X2-Y2SiO5 (C2/c): calculated and measured properties

Lattice thermal conductivity at 300 K. In the lab it is 4.4 W/(m K) (thermal conductivity, monoclinic C, single crystal), 1.95 W/(m K) (thermal conductivity, polycrystal, 295 K, hot disk) and 3.5 W/(m K) (thermal conductivity, polycrystal, 295 K, approximate measured value quoted from Tian 2016). Calculations give 3.7 W/(m K) with r²SCAN, 3.74 W/(m K) with Boltzmann equation in r2SCAN and 3.81 W/(m K) with Boltzmann equation in the hybrid HSE06, by the Boltzmann equation in HSE06.

Poisson's ratio. Experiment gives 0.31 (polycrystal, impulse excitation). Calculations give 0.24 with r²SCAN.

Density. In the lab it is 4.44 g/cm³ (single crystal, X-ray density, X-ray diffraction) and 4.54 g/cm³. Calculations give 4.41 g/cm³ with HSE, 4.42 g/cm³ with PBE0, 4.43 g/cm³ with r²SCAN and 4.49 g/cm³ with r2SCAN+rVV10.

Formation energy. Measurements give -2868 kJ/mol, or -3.716 eV/atom (formation enthalpy, high-temperature drop solution calorimetry). Calculations give -3.533 eV/atom with PBE0, -3.705 eV/atom with r2SCAN+rVV10, -3.214 eV/atom with revPBE, -3.656 eV/atom with r²SCAN, -3.701 eV/atom with r2SCAN+D4, -3.365 eV/atom with GGA-PBE, -3.52 eV/atom with HSE, -3.51 eV/atom with BLYP, -3.727 eV/atom with LDA, -3.6 eV/atom with HSE06+D3, -3.438 eV/atom with PBE+D3, -3.695 eV/atom with r2SCAN+D3, -3.607 eV/atom with HSEsol and -3.485 eV/atom with GGA-PBEsol.

Bulk modulus. In the lab it is 108 GPa (polycrystal, impulse excitation). Calculations give 99 GPa with r²SCAN and 93 GPa with r2SCAN+rVV10.

Young's modulus. Measurements give 155 GPa (polycrystal, impulse excitation) and 123 GPa (X2, ceramic). Calculations give 155 GPa with r²SCAN and 155 GPa with r2SCAN+rVV10.

Static dielectric constant. Experiment gives 10.39 (monoclinic, single crystal, along b, 296 K, multi-mode whispering gallery microwave resonator). Calculations give 10.2 with r2SCAN0, 10.5 with HSEsol, 11.6 with GGA-PBEsol, 12.2 with BLYP, 11.2 with r2SCAN+rVV10, 12.9 with RPBE, 12.6 with revPBE, 11.7 with LDA, 10.8 with HSE, 11.9 with revPBE+D3, 12 with GGA-PBE, 11.7 with PBE+D3, 11 with r²SCAN and 10.7 with PBE0.

Shear modulus. In the lab it is 47 GPa (X2, ceramic). Calculations give 64 GPa with r2SCAN+rVV10 and 63 GPa with r²SCAN.

Highest zone-center phonon (calculated without LO-TO splitting). Experiment gives 970.5 cm⁻¹ (infrared generalized ellipsometry). Calculations give 994 cm⁻¹ with r²SCAN and 998 cm⁻¹ with HSE.

Volume. Experiment gives 13.83 Å³/atom (diffraction) and 13.32 Å³/atom (diffraction). Calculations give 12.78 Å³/atom with LDA, 13.43 Å³/atom with PBE+D3, 13.82 Å³/atom with B3LYP, 13.24 Å³/atom with GGA-PBEsol, 13.09 Å³/atom with HSEsol, 14.2 Å³/atom with RPBE, 13.25 Å³/atom with r2SCAN0, 13.41 Å³/atom with r²SCAN, 13.24 Å³/atom with r2SCAN+D3, 13.44 Å³/atom with PBE0, 13.77 Å³/atom with GGA-PBE, 13.28 Å³/atom with r2SCAN+D4, 13.4 Å³/atom with PET-MAD-S 1.6 (machine-learned potential) and 13.45 Å³/atom with HSE.